Computed values

CoO2 (space group Fd-3m) | DFT (r2SCAN) | net magnetic moment: 0.33 μB/atom
InAuTe2 (space group No. 115) | DFT (r2SCAN) | formation energy: -0.29 eV/atom
ordered AgCuMg0.5Cd0.5SiTe4 (space group No. 1) | DD-r2SCANH with spin-orbit coupling | excess of the least direct gap over the band gap by DD-r2SCANH: 0.03 eV
TcMo3Sc17O36 (space group No. 1) | DFT (r2SCAN) (remark: the magnetic order is undecided) | net magnetic moment: 0.04 μB/atom
Ta2TiC2 (space group No. 166) | DFT (r2SCAN) | formation energy: -0.85 eV/atom
orthorhombic BiBO | DFT (r2SCAN) | electronic permittivity by r2SCAN: 4.17; vs experiment: BiB3O6 (monoclinic, C2): electronic permittivity = 2.9 (single crystal, along b, 300 K, polarized IR reflectivity)
Pt3Ni5 (space group No. 65) | DFT (r2SCAN) | net magnetic moment: 0.68 μB/atom
Na3Cs6Cl2 (space group No. 127) | r2SCAN+rVV10 | formation energy: -0.76 eV/atom
AlPtSm (space group No. 62), (100) slab | DFT (r2SCAN) | surface energy: 1.37 J/m2
ordered Hg0.5Cd0.25Zn0.25Se0.25S0.75 (space group No. 8) | DFT (r2SCAN) | binding energy of a hydrogen-like donor: 4.4 meV | orbital radius of a hydrogen-like donor: 102.7 Å | static permittivity that screens a point charge: 15.9
PbLa3Sb4Se4S8 (space group P1), (001) surface | r2SCAN+rVV10 | surface energy: 0.51 J/m2
ZnCu2SiTeSe3 (space group No. 8), (111) slab | DFT (r2SCAN) | surface energy: 0.43 J/m2
A15 Mo3Ga (space group Pm-3n) | DFT (r2SCAN) | volume: 15.1 Å³/atom; vs experiment: volume = 15.11 Å³/atom (300 K, diffraction)
Cu2ZnSiSe4 (copper zinc silicon selenide) (space group No. 111) | HSE06 with spin-orbit coupling | calculated band gap: 1.10 eV; vs experiment: Cu2ZnSiSe4 (orthorhombic, wurtzite-derived, Pmn21): band gap = 2.2 eV
VLi3Se4 (space group No. 215) | r2SCAN+rVV10 | volume: 28.2 Å³/atom
Ti2Tl2O7 (space group No. 227) | r2SCAN+rVV10 | density: 7.93 g/cm³ | energy above competing phases: 79 meV/atom | cohesive energy: 5.30 eV/atom